Crystal; Symmetry; Case; Theory; Result; experimental value
ScTiCu4SiAl; P4/mmm, tetragonal; -; LAK; E_f -0.27 eV atom⁻¹; -
Bi2O2Se; I4/mmm; +1.5% biaxial strain in the (110) plane; PET-MAD-S 1.6 (machine-learned potential); volume per atom 19.0 Å^3/atom; unstrained Bi2O2Se (I4/mmm): volume 18.49 Å³/atom (diffraction)
CaMgTl2BrCl5; P1, triclinic; at 3 GPa; DFT-r2SCAN; computed lowest direct bandgap 4.097 eV; -
InAlB2N4; Pmm2, orthorhombic; -; HLE17; computed lowest direct bandgap 2.565 eV; -
ScZn2SbO6; R3; -; r2SCAN+rVV10; volume per atom 11.0 Å^3/atom; -
Ta-Nb-W compound Ta4NbW; C2/m, monoclinic; -; DFT-HSE06; volume per atom 17.7 Å^3/atom; -
Ti-Ru-Al compound TiRuAl2; F-43m, cubic; -; MGGAC; electron effective mass m* 0.47 m_0; -
Ba2SbBr; R-3m, rhombohedral; -; PET-OMAD-S (machine-learned potential); "lowest optical phonon frequency at Γ (imaginary shown as negative) 62.18 1/cm; κl,avg (300 K) 1.073 W/m·K; lattice thermal conductivity κ⊥ (normal to c) at 300 K 1.254 W/m·K; lattice thermal conductivity κL along c at 300 K 0.712 W/m·K; directionally averaged lattice thermal conductivity at 300 K without isotope scattering 1.076 W/m·K"; -
Na3AuC4N4; R3c, rhombohedral; -; DFT-PBEsol; static dielectric constant ε0 6.7; -
tin telluride (SnTe); Cmcm, orthorhombic; -; optB88-vdW; "D(E) averaged from about 0.2 eV below to about 0.2 eV above EF 0.255 states/eV per atom; average electron speed at the Fermi level 5.289 10⁵ m/s"; -
Pt-Rh-Al compound PtRhAl2; I-4m2, tetragonal; on the lattice of PtNiAl2; DFT-r2SCAN; "mean NN distance 2.556 Å; average of the 12 shortest interatomic distances from the Rh site 2.659 Å"; -
Ta-In compound Ta3In; Pm-3n, cubic; -; MACE-MPA-0 (machine-learned potential); "aggregate compressional wave velocity VP 3.350 km s⁻¹; transverse acoustic velocity vT in polycrystalline form 1.517 km s⁻¹; ΘD (elastic) 192.2 K"; -